Relaxed structures from a DFT study of interstitial Al in As2Se3 (P21/c)

They can include metastable forms and reference structures, such as a clean host or a free molecule. Learned potentials proposed many of the starting structures, and made any amorphous part.

A periodic cell (AlAs24Se36, charge -1), relaxed in r2SCAN+rVV10 with forces of up to 0.14 eV/Å left:
61
Lattice="0 9.9959 0 0.1042 0 12.0943 12.9675 0 0.0064" pbc="T T T"
As 4.006 6.695 0.134
Al 4.253 2.671 0.173
As 12.537 6.654 0.188
As 8.104 6.834 0.183
Se 0.29 8.689 1.208
Se 8.859 8.865 1.214
Se 2.012 1.979 1.432
Se 4.308 9.039 1.392
Se 10.527 1.923 1.557
Se 6.108 2.243 1.591
Se 2.454 5.749 1.806
Se 10.951 5.872 1.88
Se 6.543 6.056 1.86
As 1.915 7.883 2.837
As 10.4 8.008 2.871
As 5.952 8.219 2.856
As 0.523 3.016 3.269
As 9.172 2.986 3.269
As 4.794 3.119 3.395
Se 12.952 0.832 4.194
Se 4.245 0.947 4.332
Se 8.548 0.889 4.278
Se 0.377 6.893 4.556
Se 4.671 7.035 4.597
Se 8.956 7.004 4.562
Se 10.818 3.734 4.888
Se 1.981 3.766 4.992
Se 6.443 3.828 5.01
As 11.402 1.645 5.913
As 2.694 1.692 6.006
As 7.098 1.763 6.029
As 1.751 8.099 6.17
As 10.373 8.173 6.205
As 6.031 8.299 6.183
Se 2.478 6.082 7.229
Se 10.931 6.106 7.271
Se 6.718 6.265 7.251
Se 12.72 2.837 7.602
Se 8.567 2.998 7.555
Se 3.987 2.909 7.708
Se 0.211 8.94 7.887
Se 8.885 9.135 7.886
Se 4.493 9.152 7.855
As 12.597 6.821 8.883
As 4.034 6.963 8.88
As 8.247 7.034 8.95
As 2.543 1.691 9.264
As 11.255 1.846 9.312
As 7.041 2.355 9.368
Se 1.79 3.842 10.191
Se 10.83 4 10.338
Se 6.951 4.513 10.413
Se 2.504 7.663 10.605
Se 11.242 7.829 10.647
As 4.42 4.516 10.668
Se 6.843 8.098 10.659
Se 4.041 0.81 10.884
Se 12.748 0.969 11.026
Se 8.483 1.259 10.987
As 0.432 3.058 12.021
As 9.257 3.244 12.074

A periodic cell (AlAs24Se36, atomic moments summing to 0.6 μB), relaxed in r2SCAN+rVV10:
61
Lattice="0 9.9959 0 0.1042 0 12.0943 12.9675 0 0.0064" pbc="T T T"
As 12.517 6.659 0.185
As 3.949 6.824 0.173
As 8.113 6.8 0.165
Al 4.174 2.713 0.277
Se 0.236 8.699 1.223
Se 8.841 8.837 1.214
Se 4.512 8.99 1.275
Se 1.984 1.985 1.429
Se 10.551 1.898 1.544
Se 6.063 2.173 1.62
Se 2.451 5.852 1.851
Se 10.947 5.873 1.881
Se 6.564 5.999 1.855
As 1.822 7.938 2.895
As 10.378 7.999 2.885
As 6.064 8.133 2.887
As 9.185 2.971 3.247
As 0.464 3.039 3.266
As 4.805 3.112 3.438
Se 12.931 0.845 4.18
Se 4.209 0.946 4.32
Se 8.592 0.874 4.279
Se 0.38 6.936 4.601
Se 4.668 7.035 4.582
Se 8.956 6.986 4.587
Se 10.837 3.726 4.862
Se 1.933 3.779 4.987
Se 6.475 3.806 5.024
As 11.397 1.643 5.921
As 2.614 1.68 5.971
As 7.141 1.74 6.029
As 1.788 8.13 6.224
As 10.36 8.182 6.215
As 6.041 8.292 6.176
Se 6.678 6.246 7.25
Se 2.518 6.1 7.262
Se 10.953 6.11 7.26
Se 12.726 2.837 7.6
Se 3.945 2.877 7.629
Se 8.595 2.991 7.568
Se 4.511 9.176 7.843
Se 0.231 8.942 7.918
Se 8.874 9.119 7.902
As 12.583 6.823 8.897
As 4.066 7.019 8.903
As 8.234 7.004 8.927
As 2.546 1.699 9.242
As 11.245 1.825 9.289
As 7.035 2.263 9.324
Se 1.779 3.84 10.175
Se 10.835 3.978 10.322
Se 6.892 4.428 10.373
Se 2.525 7.806 10.619
Se 11.224 7.836 10.649
As 4.405 4.55 10.733
Se 6.847 8.062 10.652
Se 4.193 0.953 10.806
Se 12.757 0.955 11.001
Se 8.488 1.237 10.975
As 0.391 3.048 11.997
As 9.277 3.211 12.064

A periodic cell (AlAs24Se36, charge +2, atomic moments summing to 0.6 μB), relaxed in r2SCAN+rVV10 with forces of up to 0.14 eV/Å left:
61
Lattice="0 9.9959 0 0.1042 0 12.0943 12.9675 0 0.0064" pbc="T T T"
As 3.673 6.465 0.035
As 12.468 6.749 0.154
As 8.14 6.804 0.158
Se 4.678 8.729 1.174
Se 0.156 8.799 1.2
Se 8.818 8.844 1.202
Al 3.967 0.949 1.335
Se 10.584 2.047 1.46
Se 1.931 2.205 1.532
Se 5.97 2.384 1.456
Se 2.26 5.829 1.85
Se 10.919 5.904 1.861
Se 6.626 6.003 1.904
As 1.737 8 2.833
As 10.364 8.021 2.879
As 6.175 8.115 2.994
As 9.225 3.067 3.185
As 0.186 3.148 3.37
As 4.759 3.42 3.392
Se 4.251 1.132 4.084
Se 12.827 0.884 4.172
Se 8.611 0.968 4.188
Se 0.333 7.029 4.566
Se 8.949 7.013 4.597
Se 4.676 7.112 4.619
Se 10.925 3.799 4.833
Se 1.856 3.856 4.968
Se 6.482 3.924 4.957
As 2.527 1.718 5.832
As 7.116 1.809 5.917
As 11.359 1.673 5.961
As 1.754 8.208 6.191
As 10.364 8.24 6.19
As 6.052 8.319 6.261
Se 2.434 6.162 7.22
Se 11.009 6.191 7.238
Se 6.708 6.263 7.267
Se 4.003 2.786 7.472
Se 8.534 2.998 7.532
Se 12.802 2.86 7.565
Se 0.218 9.047 7.892
Se 4.481 9.115 7.948
Se 8.89 9.117 7.924
As 12.592 6.937 8.909
As 3.961 6.969 8.914
As 8.28 7.021 8.943
As 2.606 1.744 9.208
As 7.085 2.016 9.234
As 11.376 1.854 9.292
Se 2.155 3.967 10.09
Se 6.43 4.208 10.093
Se 10.901 4.035 10.241
Se 2.469 7.874 10.625
Se 6.851 8.017 10.644
Se 11.192 7.968 10.631
Se 4.377 1.183 10.867
Se 12.975 1.115 10.963
Se 8.565 1.267 10.979
As 4.732 3.582 11.65
As 0.629 3.248 11.842
As 9.323 3.32 11.954

A periodic cell (AlAs48Se72, charge -1), relaxed in r2SCAN+rVV10:
121
Lattice="0.1042 9.9959 12.0943 -0.1042 9.9959 -12.0943 -12.9675 9.9959 -0.0064" pbc="T T T"
Se -2.594 12.032 -10.59
Se -6.424 15.954 -10.243
As -11.333 18.006 -9.232
As -3.918 13.088 -8.841
Se -0.101 10.928 -7.931
Se -4.528 10.965 -7.871
Se -8.396 17.07 -7.554
Se -12.739 17.018 -7.505
Se -2.232 13.813 -7.251
Se -6.717 13.834 -7.137
As -1.641 11.745 -6.198
As -6.018 11.777 -6.12
As -10.372 21.747 -6.1
As -7.001 18.341 -5.975
As -2.692 8.257 -5.897
As -11.304 18.231 -5.915
Se -2.022 6.204 -4.86
Se -10.605 16.199 -4.871
Se -2.165 16.17 -4.863
Se -6.39 16.291 -4.893
Se -4.551 13.005 -4.604
Se -9.127 12.957 -4.492
Se -0.298 12.96 -4.543
Se -8.973 23.002 -4.522
Se -8.551 19.246 -4.316
Se -4.196 9.115 -4.178
Se -12.819 19.094 -4.204
Se -4.228 19.155 -4.232
As -4.791 6.999 -3.187
As -0.429 6.984 -3.201
As -0.538 16.894 -3.224
As -4.844 17.038 -3.189
As -9.002 17.095 -3.248
As -10.605 11.803 -2.933
As -1.723 11.949 -2.816
As -6.059 12.344 -2.781
As -10.329 21.937 -2.786
As -6.071 22.003 -2.831
Se -11.32 13.957 -1.955
Se -2.307 4.072 -1.815
Se -2.278 14.076 -1.819
Se -10.959 24.051 -1.813
Se -6.152 14.503 -1.725
Se -6.214 7.998 -1.473
Se -1.83 7.972 -1.464
Se -1.899 17.915 -1.464
Se -10.405 17.975 -1.488
As -8.666 14.592 -1.444
Se -6.224 18.092 -1.445
Se -9.067 10.902 -1.346
Se -4.559 11.28 -1.189
Se -0.153 11.159 -1.147
Se -8.749 21.188 -1.11
Se -4.529 21.215 -1.133
As -3.867 3.281 -0.101
As -12.665 13.13 -0.136
As -3.806 13.257 -0.077
As -12.478 23.21 -0.101
As -8.133 23.277 -0.086
As -4.81 6.777 0.121
As -0.417 6.752 0.132
Al -8.766 12.725 0.115
As -8.894 16.794 0.111
As -9.153 26.711 0.133
As -0.509 16.706 0.154
As -4.861 16.818 0.174
Se -8.52 8.825 1.128
Se -4.119 8.83 1.143
Se -12.687 18.774 1.175
Se -4.153 18.862 1.221
Se -12.803 28.756 1.184
Se -10.977 12.027 1.357
Se -8.544 19.092 1.41
Se -2.409 11.951 1.498
Se -6.943 12.085 1.512
Se -11.077 22.007 1.509
Se -6.689 22.164 1.538
Se -10.504 15.845 1.729
Se -1.974 5.922 1.831
Se -6.435 16.022 1.83
Se -2.035 15.909 1.884
Se -10.629 25.881 1.889
As -2.562 8.04 2.829
As -6.922 8.093 2.796
As -11.056 17.96 2.794
As -2.594 18.039 2.874
As -6.976 18.186 2.89
As -3.834 12.984 3.185
As -12.402 13.094 3.228
As -12.538 22.996 3.207
As -8.189 13.097 3.304
As -8.162 23.08 3.261
Se -4.434 10.893 4.222
Se -0.134 10.875 4.21
Se -8.777 20.948 4.228
Se -8.75 10.958 4.277
Se -4.004 7.035 4.535
Se -12.589 16.963 4.515
Se -8.33 17.027 4.602
Se -4.001 17.043 4.601
Se -10.92 13.832 4.938
Se -6.527 13.849 4.894
Se -2.296 13.783 4.883
Se -11.006 23.81 4.893
As -1.669 11.712 5.909
As -5.92 11.788 5.94
As -10.319 21.755 5.913
As -2.616 8.242 6.169
As -11.253 18.184 6.153
As -6.966 18.238 6.207
Se -10.612 16.141 7.226
Se -6.24 16.196 7.238
Se -0.306 12.936 7.543
Se -4.526 13.014 7.556
Se -12.797 19.011 7.873
Se -8.471 19.043 7.932
As -9.048 16.898 8.9
As -1.745 11.929 9.25
Se -6.539 14.128 10.263
Se -10.544 17.764 10.616
Se -0.237 11.049 10.95

A periodic cell (AlAs48Se72, atomic moments summing to 0.6 μB), relaxed in r2SCAN+rVV10:
121
Lattice="0.1042 9.9959 12.0943 -0.1042 9.9959 -12.0943 -12.9675 9.9959 -0.0064" pbc="T T T"
Se -2.575 12.012 -10.599
Se -6.448 15.961 -10.241
As -11.329 18.015 -9.231
As -3.912 13.069 -8.861
Se -0.109 10.916 -7.911
Se -4.512 10.954 -7.874
Se -12.722 17.012 -7.496
Se -8.414 17.084 -7.546
Se -2.225 13.802 -7.268
Se -6.7 13.83 -7.151
As -1.658 11.738 -6.185
As -6.005 11.773 -6.128
As -10.399 21.77 -6.084
As -7.018 18.35 -5.97
As -2.7 8.247 -5.9
As -11.308 18.238 -5.903
Se -2.035 6.193 -4.862
Se -2.129 16.17 -4.875
Se -6.43 16.296 -4.887
Se -10.591 16.215 -4.842
Se -9.112 12.928 -4.552
Se -4.542 12.991 -4.6
Se -0.324 12.965 -4.537
Se -8.991 23.031 -4.523
Se -8.553 19.268 -4.296
Se -4.201 9.11 -4.182
Se -12.834 19.086 -4.194
Se -4.228 19.139 -4.226
As -4.8 6.999 -3.182
As -0.458 6.975 -3.198
As -0.525 16.907 -3.219
As -4.846 17.023 -3.208
As -9.001 17.131 -3.229
As -10.537 11.789 -2.94
As -1.74 11.945 -2.811
As -6.063 12.258 -2.798
As -10.359 21.985 -2.789
As -6.065 22.012 -2.829
Se -11.308 13.934 -1.991
Se -2.288 4.054 -1.821
Se -2.309 14.07 -1.82
Se -6.235 14.441 -1.786
Se -10.977 24.094 -1.806
Se -6.219 8.008 -1.472
Se -1.864 7.971 -1.469
Se -1.903 17.919 -1.469
Se -10.444 18.032 -1.474
Se -6.208 18.069 -1.454
Se -8.875 11.015 -1.396
As -8.686 14.623 -1.356
Se -4.572 11.253 -1.171
Se -0.155 11.176 -1.149
Se -8.766 21.228 -1.129
Se -4.528 21.204 -1.137
As -12.661 13.127 -0.156
As -3.849 3.264 -0.107
As -3.82 13.243 -0.076
As -12.492 23.229 -0.101
As -8.134 23.299 -0.096
As -0.465 6.749 0.13
As -4.828 6.777 0.126
As -9.154 26.757 0.125
Al -8.805 12.73 0.215
As -0.502 16.721 0.151
As -4.836 16.803 0.154
As -8.999 16.907 0.168
Se -8.513 8.855 1.13
Se -4.136 8.828 1.153
Se -12.772 18.787 1.175
Se -4.148 18.843 1.213
Se -12.815 28.769 1.198
Se -8.437 19.03 1.321
Se -10.987 12.031 1.362
Se -2.422 11.958 1.499
Se -11.082 22.023 1.5
Se -6.714 22.13 1.524
Se -6.948 12.114 1.558
Se -2.002 5.913 1.838
Se -10.555 15.92 1.79
Se -6.4 15.991 1.831
Se -2.029 15.901 1.873
Se -10.625 25.899 1.874
As -2.59 8.032 2.841
As -6.932 8.102 2.804
As -11.188 18.009 2.837
As -2.589 18.023 2.875
As -6.89 18.113 2.902
As -3.837 12.99 3.2
As -12.539 23.016 3.196
As -12.457 13.091 3.255
As -8.155 23.085 3.252
As -8.192 13.121 3.355
Se -4.431 10.894 4.229
Se -0.127 10.888 4.193
Se -8.757 20.946 4.2
Se -8.776 10.98 4.298
Se -12.629 16.997 4.544
Se -4.02 7.025 4.552
Se -8.316 17.035 4.582
Se -4 17.019 4.599
Se -10.97 13.849 4.946
Se -2.287 13.782 4.888
Se -6.517 13.854 4.929
Se -10.996 23.815 4.884
As -1.662 11.707 5.905
As -10.335 21.741 5.869
As -5.909 11.784 5.956
As -2.621 8.241 6.167
As -11.259 18.222 6.173
As -6.947 18.248 6.198
Se -10.6 16.172 7.218
Se -6.26 16.206 7.247
Se -0.283 12.915 7.54
Se -4.508 13.011 7.563
Se -12.8 19.033 7.886
Se -8.473 19.069 7.899
As -9.048 16.945 8.904
As -1.729 11.909 9.243
Se -6.518 14.139 10.269
Se -10.52 17.869 10.614
Se -0.213 11.039 10.944

A periodic cell (AlAs24Se36, charge -1), relaxed in r2SCAN+rVV10 with forces of up to 0.13 eV/Å left:
61
Lattice="0 9.9959 0 0.1042 0 12.0943 12.9675 0 0.0064" pbc="T T T"
As 12.466 6.749 0.087
As 3.792 6.794 0.129
As 7.99 6.83 0.143
Se 0.098 8.773 1.213
Se 8.785 8.833 1.221
Se 4.329 8.866 1.222
Se 2.007 2.085 1.442
Se 10.63 2.042 1.46
Se 6.307 2.106 1.473
Se 10.87 5.838 1.7
Se 2.224 5.789 1.777
Se 6.511 5.992 1.883
As 1.715 7.907 2.808
As 10.324 7.893 2.834
As 5.888 8.102 2.897
As 4.83 3.111 3.147
As 0.643 3.294 3.062
As 9.273 3.093 3.177
Se 4.317 0.941 4.127
Se 8.62 1.026 4.227
Se 12.706 0.606 4.389
Se 8.888 6.866 4.501
Se 0.431 6.787 4.592
Se 4.54 6.996 4.605
Se 2.126 3.735 4.798
Se 10.921 3.817 4.798
Se 6.356 3.931 4.843
Al 12.146 8.6 5.537
As 2.806 1.604 5.88
As 7.09 1.921 5.903
As 11.297 1.769 5.989
As 2.302 8.209 6.228
As 6.028 8.467 6.236
As 10.022 7.742 6.441
Se 11.405 5.857 7.198
Se 2.481 6.067 7.327
Se 6.6 6.401 7.282
Se 4.203 2.931 7.419
Se 12.9 2.82 7.531
Se 8.464 3.175 7.501
Se 0.32 9.029 7.711
Se 4.17 9.148 7.76
Se 7.912 9.638 7.875
As 12.764 6.892 8.862
As 8.111 7.493 8.89
As 3.969 6.897 9.039
As 2.852 2.018 9.218
As 7.069 2.109 9.235
As 11.451 1.946 9.279
Se 10.842 4.095 10.227
Se 2.296 4.161 10.167
Se 6.602 4.279 10.338
Se 11.254 7.954 10.501
Se 2.484 7.98 10.639
Se 6.658 8.127 10.765
Se 8.637 1.225 10.871
Se 13.036 1.193 10.932
Se 4.471 1.262 10.859
As 0.758 3.261 11.935
As 5.04 3.333 11.934
As 9.326 3.252 11.942

A periodic cell (AlAs24Se36, atomic moments summing to 0.5 μB), relaxed in r2SCAN+rVV10 with forces of up to 0.14 eV/Å left:
61
Lattice="0 9.9959 0 0.1042 0 12.0943 12.9675 0 0.0064" pbc="T T T"
As 3.787 6.723 0.104
As 12.412 6.664 0.106
As 8.116 6.79 0.135
Se 0.087 8.725 1.106
Se 4.409 8.79 1.147
Se 8.794 8.84 1.177
Se 2.187 1.896 1.369
Se 10.559 1.994 1.408
Se 6.285 1.983 1.499
Se 2.275 5.842 1.801
Se 6.602 5.918 1.843
Se 10.857 5.863 1.845
As 1.686 7.983 2.773
As 5.996 8.042 2.813
As 10.331 7.999 2.852
As 0.624 2.839 3.109
As 4.886 3.011 3.19
As 9.4 3.184 3.153
Se 0.219 0.659 3.992
Se 4.337 0.895 4.211
Se 0.304 6.996 4.52
Se 8.97 1.185 4.583
Se 11.256 3.893 4.557
Se 4.623 7.033 4.555
Se 8.878 7.047 4.56
Se 2.121 3.776 4.796
Se 6.452 3.873 4.83
As 2.822 1.771 5.888
As 6.952 1.9 6.047
As 1.766 8.233 6.062
As 10.577 2.279 6.214
As 10.326 8.217 6.165
As 6.004 8.265 6.171
Al 12.714 1.094 6.283
Se 10.838 6.095 7.201
Se 2.282 6.196 7.206
Se 6.659 6.207 7.206
Se 4.166 3.009 7.51
Se 13.027 3.127 7.624
Se 8.181 3.082 7.72
Se 0.231 9.225 7.666
Se 4.458 9.082 7.883
Se 8.845 9.066 7.899
As 3.88 6.947 8.861
As 8.213 6.951 8.903
As 12.365 6.496 8.964
As 2.751 1.97 9.234
As 11.53 2.084 9.266
As 6.787 1.918 9.375
Se 2.329 4.087 10.304
Se 6.337 4.056 10.325
Se 10.839 4.137 10.302
Se 11.142 7.839 10.568
Se 2.456 7.903 10.587
Se 6.801 7.975 10.614
Se 4.322 1.117 10.894
Se 8.57 1.138 10.863
Se 13.044 1.189 10.909
As 9.215 3.164 11.922
As 0.833 3.182 12.017
As 4.828 3.16 12.056

A periodic cell (AlAs24Se36, net moment 1 μB), relaxed in HSE06:
61
Lattice="0 9.9959 0 0.1042 0 12.0943 12.9675 0 0.0064" pbc="T T T"
As 12.508 6.659 0.193
As 3.95 6.829 0.18
As 8.122 6.79 0.179
Al 4.168 2.707 0.277
Se 0.22 8.691 1.221
Se 8.834 8.821 1.211
Se 4.495 8.976 1.269
Se 1.961 2 1.435
Se 10.525 1.917 1.538
Se 6.036 2.185 1.646
Se 2.453 5.88 1.849
Se 10.941 5.899 1.879
Se 6.567 6.025 1.86
As 1.811 7.955 2.877
As 10.371 8.007 2.877
As 6.053 8.142 2.877
As 0.49 3.039 3.269
As 9.197 2.975 3.258
As 4.794 3.128 3.454
Se 12.939 0.874 4.185
Se 8.591 0.899 4.285
Se 4.202 0.979 4.328
Se 0.402 6.956 4.588
Se 8.973 7.016 4.589
Se 4.687 7.071 4.583
Se 10.839 3.722 4.863
Se 1.94 3.776 4.991
Se 6.477 3.802 5.02
As 11.398 1.654 5.906
As 2.61 1.691 5.973
As 7.128 1.745 6.018
As 1.777 8.134 6.224
As 10.366 8.173 6.224
As 6.046 8.292 6.189
Se 6.683 6.255 7.249
Se 2.507 6.12 7.258
Se 10.961 6.113 7.258
Se 12.705 2.81 7.602
Se 3.929 2.869 7.628
Se 8.573 2.945 7.568
Se 4.499 9.146 7.841
Se 0.227 8.919 7.915
Se 8.872 9.08 7.897
As 12.584 6.814 8.889
As 4.057 7.012 8.891
As 8.241 6.985 8.921
As 2.56 1.704 9.249
As 11.26 1.814 9.302
As 7.039 2.273 9.345
Se 1.788 3.822 10.172
Se 10.828 3.948 10.321
Se 6.875 4.43 10.373
Se 2.552 7.796 10.621
Se 11.242 7.813 10.643
Se 6.875 8.015 10.65
As 4.416 4.54 10.742
Se 4.202 0.956 10.801
Se 12.774 0.96 10.993
Se 8.492 1.235 10.971
As 0.411 3.041 11.982
As 9.271 3.203 12.047

A periodic cell (AlAs24Se36, charge -1), relaxed in HSE06:
61
Lattice="0 9.9959 0 0.1042 0 12.0943 12.9675 0 0.0064" pbc="T T T"
As 4.029 6.698 0.115
Al 4.245 2.675 0.181
As 12.531 6.656 0.194
As 8.097 6.827 0.198
Se 0.294 8.671 1.212
Se 8.852 8.854 1.212
Se 1.984 1.989 1.45
Se 4.297 9.047 1.384
Se 10.512 1.931 1.556
Se 6.092 2.241 1.622
Se 2.484 5.774 1.786
Se 10.947 5.904 1.874
Se 6.532 6.098 1.87
As 1.92 7.881 2.825
As 10.394 8.021 2.863
As 5.932 8.246 2.851
As 0.534 3.022 3.263
As 9.187 2.985 3.275
As 4.798 3.127 3.415
Se 12.954 0.871 4.2
Se 8.565 0.909 4.293
Se 4.238 0.982 4.341
Se 0.405 6.908 4.542
Se 8.979 7.037 4.567
Se 4.682 7.07 4.596
Se 10.815 3.725 4.89
Se 1.979 3.759 4.992
Se 6.451 3.821 5.012
As 11.409 1.658 5.907
As 2.684 1.702 6.009
As 7.098 1.765 6.017
As 1.757 8.098 6.17
As 10.376 8.17 6.215
As 6.034 8.3 6.189
Se 2.469 6.088 7.221
Se 6.721 6.272 7.24
Se 10.933 6.118 7.277
Se 12.705 2.817 7.612
Se 8.549 2.964 7.565
Se 3.952 2.903 7.708
Se 0.219 8.912 7.875
Se 4.488 9.114 7.856
Se 8.882 9.099 7.882
As 12.595 6.817 8.877
As 4.024 6.953 8.86
As 8.245 7.016 8.938
As 2.534 1.684 9.259
As 11.261 1.834 9.319
As 7.027 2.366 9.37
Se 1.8 3.807 10.205
Se 10.834 3.968 10.335
Se 6.932 4.51 10.411
Se 2.54 7.663 10.605
Se 11.27 7.82 10.644
As 4.426 4.498 10.679
Se 6.86 8.047 10.654
Se 4.013 0.799 10.889
Se 12.759 0.971 11.015
Se 8.478 1.287 10.976
As 0.431 3.039 12.019
As 9.268 3.243 12.064

A periodic cell (AlAs24Se36, net moment 1 μB), relaxed in DD-RSH-CAM:
61
Lattice="0 9.9959 0 0.1042 0 12.0943 12.9675 0 0.0064" pbc="T T T"
As 12.509 6.661 0.195
As 3.951 6.83 0.181
As 8.123 6.792 0.18
Al 4.167 2.705 0.279
Se 0.219 8.692 1.223
Se 8.834 8.822 1.212
Se 4.492 8.976 1.271
Se 1.959 1.998 1.435
Se 10.523 1.916 1.537
Se 6.036 2.182 1.645
Se 2.456 5.883 1.85
Se 10.942 5.901 1.88
Se 6.566 6.028 1.859
As 1.811 7.957 2.878
As 10.37 8.008 2.877
As 6.051 8.143 2.877
As 0.49 3.039 3.269
As 9.198 2.975 3.257
As 4.798 3.127 3.452
Se 12.939 0.876 4.185
Se 8.59 0.901 4.285
Se 4.202 0.981 4.329
Se 0.404 6.954 4.588
Se 8.974 7.015 4.589
Se 4.689 7.07 4.583
Se 10.838 3.724 4.863
Se 1.941 3.777 4.989
Se 6.477 3.804 5.019
As 11.398 1.656 5.905
As 2.61 1.694 5.972
As 7.128 1.747 6.017
As 1.778 8.132 6.225
As 10.366 8.171 6.225
As 6.046 8.291 6.19
Se 6.683 6.255 7.25
Se 2.507 6.118 7.26
Se 10.961 6.111 7.259
Se 12.704 2.811 7.602
Se 3.928 2.87 7.628
Se 8.572 2.946 7.568
Se 4.498 9.145 7.841
Se 0.228 8.916 7.915
Se 8.872 9.077 7.896
As 12.582 6.813 8.89
As 4.057 7.011 8.891
As 8.241 6.984 8.921
As 2.562 1.702 9.248
As 11.26 1.813 9.302
As 7.037 2.274 9.344
Se 1.791 3.82 10.173
Se 10.828 3.946 10.321
Se 6.872 4.431 10.371
Se 2.555 7.797 10.621
Se 11.243 7.814 10.644
Se 6.877 8.016 10.65
As 4.413 4.542 10.739
Se 4.202 0.956 10.802
Se 12.774 0.959 10.992
Se 8.491 1.236 10.969
As 0.411 3.038 11.981
As 9.27 3.202 12.046

A periodic cell (AlAs24Se36, charge -1), relaxed in DD-RSH-CAM:
61
Lattice="0 9.9959 0 0.1042 0 12.0943 12.9675 0 0.0064" pbc="T T T"
As 4.029 6.703 0.118
Al 4.243 2.671 0.182
As 12.531 6.658 0.196
As 8.098 6.828 0.199
Se 0.294 8.673 1.212
Se 8.851 8.855 1.213
Se 1.982 1.988 1.449
Se 4.293 9.047 1.386
Se 10.51 1.929 1.554
Se 6.092 2.239 1.621
Se 2.487 5.779 1.788
Se 10.948 5.905 1.875
Se 6.532 6.101 1.87
As 1.918 7.884 2.827
As 10.393 8.021 2.863
As 5.93 8.247 2.851
As 0.535 3.022 3.262
As 9.188 2.985 3.274
As 4.801 3.126 3.413
Se 12.953 0.873 4.2
Se 8.565 0.91 4.293
Se 4.239 0.984 4.343
Se 0.407 6.905 4.542
Se 8.98 7.035 4.567
Se 4.684 7.069 4.596
Se 10.814 3.725 4.889
Se 1.98 3.76 4.99
Se 6.452 3.822 5.011
As 11.409 1.66 5.908
As 2.684 1.704 6.008
As 7.098 1.767 6.016
As 1.757 8.095 6.171
As 10.376 8.168 6.216
As 6.034 8.299 6.19
Se 2.469 6.087 7.222
Se 6.721 6.272 7.241
Se 10.932 6.117 7.279
Se 12.704 2.818 7.612
Se 8.548 2.966 7.565
Se 3.951 2.903 7.708
Se 0.22 8.909 7.875
Se 4.487 9.112 7.856
Se 8.882 9.097 7.881
As 12.594 6.816 8.878
As 4.022 6.952 8.862
As 8.245 7.015 8.937
As 2.537 1.68 9.259
As 11.261 1.833 9.319
As 7.027 2.366 9.369
Se 1.804 3.803 10.205
Se 10.833 3.966 10.335
Se 6.929 4.511 10.409
Se 2.541 7.665 10.607
Se 11.272 7.821 10.645
As 4.423 4.5 10.678
Se 6.864 8.049 10.653
Se 4.012 0.796 10.89
Se 12.759 0.97 11.013
Se 8.476 1.287 10.975
As 0.431 3.037 12.017
As 9.266 3.242 12.063
